According to r²SCAN, bcc Ba has a ΘD of 103 K. Experimentally, it has a Debye temperature of 110 K (bcc).
At the r2SCAN0 level, alpha-Ge shows a ΘD of 394 K. Measurements on Ge (Fd-3m) find a Debye temperature of 374 K (diamond, 300 K).
At the HSE06 level, GeMnO3 (space group Pbca, orthorhombic) shows a ΘD of 437 K. Experiment gives it a Debye temperature of 230 K (orthopyroxene (enstatite type), calorimetric, from heat capacity between 15.6 and 29 K).
According to HSE06, A15 AlNb3 has a ΘD of 213 K. Experimentally, AlNb3 (Pm-3n) has a Debye temperature of 283 K (A15).
According to HSE06+D3, Laves phase Bi2Cs (space group Fd-3m, cubic) has a ΘD of 127 K. Experiment gives it a Debye temperature of 123 K (single crystal, calorimetric, low-temperature specific heat).
According to PBE0, chalcopyrite AgGaS2 (space group I-42d) has a ΘD of 265 K. Experimentally, AgGaS2 (I-42d) has a Debye temperature of 255 K (T -> 0 K).
At the PBE0 level, D03 Fe3Si shows a ΘD of 508 K. In experiments on it, the Debye temperature is 477 K.
According to PBE0, YNiGe3 (space group Cmmm) has a ΘD of 413 K. Measurements on it find a Debye temperature of 236 K (from the heat capacity, on a single crystal).
According to r2SCANh, HfRh3 (space group Pm-3m) has a ΘD of 429 K. Experimentally, it has a Debye temperature of 400 K (Cu3Au type, calorimetric, annealed 3 h at 1700 °C, low-temperature specific heat).
According to PBE0, CHf2In MAX phase (space group P63/mmc, hexagonal) has a ΘD of 392 K. Experimentally, CHf2In (P63/mmc) has a Debye temperature of 330 K (211 MAX phase, calorimetric).
At the HSEsol level, alpha-Sm (space group R-3m, rhombohedral) (remark: perhaps far from converged in the k-mesh) shows a ΘD of 180 K. In experiments on it, the Debye temperature is 169 K (α, 0 K, from elastic constants).
At the HSEsol level, wurtzite InN shows a ΘD of 400 K. Experimentally, it has a Debye temperature of 660 K (298 K).
At the r2SCANh level, Ga5Gd3O12 garnet shows a ΘD of 517 K. Measurements on it find a Debye temperature of 515 K (garnet, from elastic constants).
According to HSE06, BiCuOSe (space group P4/nmm, tetragonal) has a ΘD of 264 K. Measurements on BiCuOSe (P4/nmm) find a Debye temperature of 243 K (polycrystal, from elastic constants, from ultrasonic speeds of sound).
At the B3LYP level, CaO4W (space group I41/a, tetragonal) shows a ΘD of 341 K. When it is measured, the Debye temperature is 246.5 K (from elastic constants extrapolated to 0 K, counting 2 ions (Ca, WO4) per formula unit).
According to HSE06+D3, alunite (Al3H6KO14S2) has a ΘD of 697 K.
According to HSEsol, rock-salt BrK has a ΘD of 176 K. Measurements on it find a Debye temperature of 174 K (calorimetric, limit T to 0 K).
According to HSE06+D3, half-Heusler BiLuPt (space group F-43m, cubic) has a ΘD of 236 K. Experimentally, it has a Debye temperature of 190 K (cubic half-Heusler, calorimetric, specific heat).
At the HSEsol level, InSb-I shows a ΘD of 215 K. Experimentally, it has a Debye temperature of 200 K (zincblende, from elastic constants).
At the B3LYP level, hexagonal WC (space group P-6m2) shows a ΘD of 653 K. Measurements on it find a Debye temperature of 621 K (calorimetric, per gram-atom of alloy, low-temperature heat capacity).
At the HSE06 level, CdO (space group Fm-3m, cubic) shows a ΘD of 362 K. Experimentally, it has a Debye temperature of 255 K (NaCl structure, diffraction, neutral-atom scattering factors, X-ray Debye-Waller factors).
According to r2SCANh, hcp Ti has a ΘD of 487 K. As measured, it has a Debye temperature of 420 K (α, calorimetric).
At the PBE0 level, A15 GeNb3 shows a ΘD of 256 K. When GeNb3 (Pm-3n) is measured, the Debye temperature is 302 K (calorimetric, low-temperature specific heat).
According to HSE06, C15 HfZn2 (space group Fd-3m) has a ΘD of 348 K. In experiments on it, the Debye temperature is 289 K (calorimetric, low-temperature thermal measurement).
According to B3LYP, α-W has a ΘD of 379 K. In the lab, it shows a Debye temperature of 310 K (3-layer polytype, calorimetric, Debye curve fitted where Cm = half of 3R).